YAlN$_2$ (R-3m)
functional: DFT (PBEsol)
bulk modulus B: 198 GPa

SnSi5C6 (R3), -0.8% biaxial strain in the (0001) plane
functional: PBE+D3(BJ)
average electron effective mass: 0.36 m_0

2H-GaP
functional: DFT (PBE)
elastic modulus C$_{33}$: 172.1 GPa
elastic modulus C$_{44}$: 39.91 GPa

ordered InSe$_{0.5}$S$_{0.5}$ (Amm2)
functional: PET-OMat-S+D3(BJ) (machine-learned potential)
V/N: 28 Å³/atom

R-phase BiFeO$_3$, +1% biaxial strain in the (0001) plane
functional: DFT (PBE)
largest atomic spin magnetic moment: 3.711 Bohr magnetons
strain energy E$_s$: 2.066 meV atom⁻¹
avg. in-plane stress (+ = tension): 2.756 GPa
measured: BiFeO3 (R3c): ordered moment = 3.9 μB (for Fe, give or take 0.2, including the spin that spreads onto neighbouring oxygen, at 5 K, by inelastic neutron scattering, on a single crystal)

LaBiAl$_2$O$_6$ (R32)
functional: PBE+D4
remark: doubtful: it includes the strain energy of another functional's geometry
heat of formation: -2.8 eV per atom

Mn$_3$ZnO$_4$ (R-3m)
functional: DFT (PBEsol)
density of states within about 0.2 eV of the Fermi energy: 0.422 states/eV per atom
spin polarization ratio near the Fermi energy: 56.97 %
largest atomic spin magnetic moment: 3.967 Bohr magnetons

AgInSb2 (C2/m)
functional: AM05
V/N: 25 Å³/atom

TaWSSe$_3$ (P3m1)
functional: DFT (PBEsol)
density of states within about 0.2 eV of the Fermi energy: 0.438 states/eV per atom

ordered In$_{0.75}$Al$_{0.25}$As (Pmmm)
functional: PET-MAD-S 1.6 (machine-learned potential)
V/N: 23 Å³/atom

SnSiGe$_2$O$_8$ (P-1), +1% biaxial strain in the (001) plane
functional: DFT (PBE)
hole conductivity effective mass (directional harmonic mean): 1.437 m_0
strain energy E$_s$: 2.072 meV atom⁻¹
avg. in-plane stress (+ = tension): 3.523 GPa

B3NP2 (P3m1), +1.5% uniaxial strain along [11-20], other dimensions held
functional: DFT (PBEsol)
hole conductivity effective mass (directional harmonic mean): 0.354 m_0

rhombohedral Al4C3 (R-3m), +1.5% biaxial strain in the (0001) plane
functional: DFT (PBE)
remark: without LO-TO splitting
highest phonon wavenumber at q = 0 (without LO–TO splitting): 848 cm⁻¹
measured: Al4C3 (R-3m): highest zone-centre phonon = 864 cm⁻¹ (the highest of six Raman-active modes, at room temperature, by Raman spectroscopy, on a powder)

AlTaO$_4$ (Cmc2$_1$), at 5 GPa
functional: DFT (PBEsol)
remark: doubtful
average electron effective mass: 2.05 m_0

Co15Al4 (P4/mmm), -3% biaxial strain in the (001) plane, other dimensions held
functional: SevenNet-l3i5 (machine-learned potential)
strain energy E$_s$: 23.44 meV atom⁻¹
avg. in-plane stress (+ = tension): -11.43 GPa

CdZnTe2 (P3m1)
functional: DFT (PBE)
a-axis length: 4.509 Å
c-axis length: 7.458 Å
volumetric mass density: 5.475 g/cm3
mean NN distance: 2.729 Å
minimum distance from Te to its nearest neighbors: 2.681 Å
maximum first-shell Te–neighbour separation r$_{max}$: 2.856 Å

ordered W$_{0.75}$Mo$_{0.25}$Se$_2$ (Imm2), -2.25% biaxial strain in the (010) plane, other dimensions held
functional: PBE+D3(BJ)
strain energy E$_s$: 15.81 meV atom⁻¹
avg. in-plane stress (+ = tension): -5.842 GPa

SnBi$_2$Sb$_2$Te$_7$ (P-3m1)
functional: PET-OMat-S+D3(BJ) (machine-learned potential)
heat of formation: -0.2 eV per atom

Ni (I4/mmm), at 8 GPa
functional: DFT-LDA
ΔV/V$_0$: -2.988 %

NbWSe$_4$ (P-6m2)
functional: vdW-DF-cx
density of states within about 0.2 eV of the Fermi energy: 0.466 states/eV per atom

ordered Sn$_{0.25}$Ge$_{0.75}$O$_2$ (P2)
functional: optB88-vdW
remark: doubtful
hole conductivity effective mass (directional harmonic mean): 0.671 m_0

beta-LiAl (Fd-3m)
functional: WC
density of states within about 0.2 eV of the Fermi energy: 0.176 states/eV per atom
average Fermi velocity: 5.503 10⁵ m/s

tetragonal SiS$_2$ (I-42d)
functional: PBEsol+D3
calculated minimum direct band gap: 2.585 eV

ordered Bi$_2$S$_{1.5}$Te$_{1.5}$ (C2/m)
functional: r2SCAN+rVV10
volumetric mass density: 6.947 g/cm3
mean NN distance: 2.853 Å
a-axis length: 20.93 Å
unit-cell edge length b: 4.196 Å
c-axis length: 7.174 Å
β (conventional cell): 93.97 degrees